Simulation summary

the tetragonal Pd₁₀Ni₈Ti₄ScLu (001) surface in P4mm (non-spin-polarized) was studied in r²SCAN, where its γ_surf equals 1.79 J/m2.
monoclinic Mo₃Nb₂O₁₄ in C2 was studied in HSE, where its theoretical E_g^dir equals 4.14 eV and its theoretical density equals 2.81 g/cm³.
Within r2SCAN+D4, rhombohedral Ta₄TeSe₄S₃ in R3m is found to have a net magnetization of 0.00 μB/atom.
the tetragonal UMnBaKO₆ (001) surface in P4/nmm (on: anion) was studied in r²SCAN, where its E_ads(H) on an anion equals -0.49 eV.
trigonal Pb₂Hf₃C₂ in P3̄m1 was studied in r²SCAN, where its ΔE_f equals -0.64 eV/atom.
tetragonal SnThNTe₂ in P4/nmm was studied in r2SCAN+rVV10, where its net magnetization equals 0.00 μB/atom.
Ba2NiPtO6 in R-3m was studied in r2SCAN+U, where its theoretical density equals 7.57 g/cm³, its formation energy with respect to competing phases equals 36 meV per atom and its electronic density of states at the Fermi level N(E_F) equals 0.33 per eV per atom.
trigonal Ti₃P₂SI in P3m1 was studied in r2SCAN+D4, where its average volume per atom equals 18.9 Å³/atom.
Within r²SCAN, monoclinic ZrY₅Ge₃Se₃ in Cm is found to have a theoretical electronic band gap of 0.00 eV.
Within r²SCAN, CaMg3Si4O12 in P2/c is found to have a bulk modulus B of 108 GPa.
Within r²SCAN, monoclinic AgCu₅Ba₄ in C2/m is found to have a ΔE_f of 0.02 eV/atom.
Within the study of adsorption in HSE06+D4 (starting from r2SCAN's structures), the trigonal scandium sesquitelluride (112̄2) surface in P3̄1c is found to have a HSE06-D4 adsorption energy of CO of -0.77 eV.
orthorhombic HfRaSe₃ in Pnma was studied in r2SCAN+rVV10, where its ΔE_f equals -1.89 eV/atom.
Within r2SCAN+U, orthorhombic ScFeCa₂O₅ in Pmc2₁ is found to have a theoretical density of 3.57 g/cm³.
Within r²SCAN, CaMgPt6 in Fm-3m is found to have a modulus of rigidity of 71 GPa and a modulus of elasticity in tension of 189 GPa.
Within r2SCAN+rVV10, BeGa2Se4 in I-4 is found to have a theoretical density of 4.99 g/cm³, a formation energy with respect to competing phases of -10 meV per atom and a cohesive energy E_c of 3.73 eV/atom.
monoclinic LiP₃H₂ in P2₁/c was studied in r²SCAN, where its average volume per atom equals 17.6 Å³/atom.
Cd31CmPTe23S8 in Cm was studied in r2SCAN+rVV10, where its average volume per atom equals 31.9 Å³/atom.
Within r²SCAN, the point defect Hᵢ in hexagonal SnPt₂Sb in P6̄m2 is found to have an E_bind (single H interstitial) of -1.02 eV, a partial atomic volume of a single added H atom of 8.8 Å3 and a change in total magnetization of the cell upon insertion of one H atom of 0.00 μB.
In the lab, Cr2AlC (P63/mmc) shows a shear modulus of 105 GPa (polycrystal, ultrasonic speeds of sound) and a Young's modulus of 285 GPa (ceramic). Within GGA-PBEsol, chromium aluminium carbide MAX phase is found to have a modulus of rigidity of 147 GPa and a modulus of elasticity in tension of 355 GPa.
orthorhombic Zr₃N₂ in Fddd was studied in r²SCAN, where its net magnetization equals 0.00 μB/atom.
Cs2MgSnS4 in C2 was studied in r2SCAN+rVV10, where its theoretical density equals 3.41 g/cm³, its formation energy with respect to competing phases equals 31 meV per atom and its cohesive energy E_c equals 3.66 eV/atom.
Within r²SCAN, CaOsSi2 in Cmcm is found to have a formation energy with respect to competing phases of 121 meV per atom and an electronic density of states at the Fermi level N(E_F) of 0.35 per eV per atom.
Within HSE, CuGaSnS4 in I-4 is found to have a theoretical E_g^dir of 2.22 eV, a theoretical energy gap including spin-orbit interaction of 2.21 eV, a theoretical density of 4.04 g/cm³ and a formation energy with respect to competing phases of 28 meV per atom.